Computed values

GaIn3N4 [P3m1] was studied in PET-MAD-S 1.6+D3(BJ) (machine-learned potential), where its mean atomic volume equals 14.4 Å³/atom.
TiTaCN [R3m] was studied in SevenNet-l3i5 (machine-learned potential), where its mean atomic volume equals 10.5 Å³/atom.
Within GGA-PBE, ErCo9In2 [P63/mmc] is found to have a length of lattice vector a of 4.942 angstrom and a cell length c of 15.68 angstrom.
In the lab, Al0.75Ga0.25N (alloy, wurtzite, P63mc) shows a band gap of 5.25 eV (film, 300 K, deep-UV photoluminescence). Within LAK, cubic ordered Al0.75Ga0.25N [Pm-3m, no. 221] ((001) plane strained biaxially by +2.25%) is found to have a calculated Eg of 2.56 eV.
Within MS2, a sheet of As2Br2ClI3 (remark: doubtful) is found to have a VBM depth below vacuum of 6.63 eV.
orthorhombic CoPtPdNi [Cmmm, no. 65] (uniaxial strain ∥ [001]: +0.5%) was studied in GGA-PBE, where its electronic density of states near the Fermi level (within about 0.2 eV) equals 1.262 states/eV per atom, its spin polarization ratio near the Fermi energy equals -62.22 %, its maximum site-projected spin moment equals 1.948 Bohr magnetons, its ΔE vs. the undeformed cell equals 0.304 meV/atom and its uniaxial stress (+ tensile, − compressive) equals 1.299 GPa.
Within r2SCAN+rVV10, trigonal ordered SnS0.5Se1.5 [P3m1, no. 156] is found to have a calculated minimum direct band gap of 1.204 eV.
monoclinic PtPd3SiGe3 [Pm, no. 6] was studied in SevenNet-l3i5 (machine-learned potential), where its mean atomic volume equals 16.4 Å³/atom.
Within GGA-PBE, monoclinic ordered Hf0.5Ti0.5Si [P21/m, no. 11] ((100) plane strained biaxially by +1%) is found to have a mean atomic volume of 16.4 Å³/atom.
cristobalite-type BPO4 [I-4, no. 82] (uniaxial strain ∥ [110]: -1.5%) was studied in RPBE, where its calculated minimum direct band gap equals 7.672 eV.
Ge2SbGaTe5 [P3m1] was studied in vdW-DF-C09, where its electronic density of states near the Fermi level (within about 0.2 eV) equals 0.260 states/eV per atom.
Within HSE06@PBE, a sheet of BiSbSe2Te (+2.25% biaxial strain in its plane) is found to have a VBM depth below vacuum of 5.96 eV.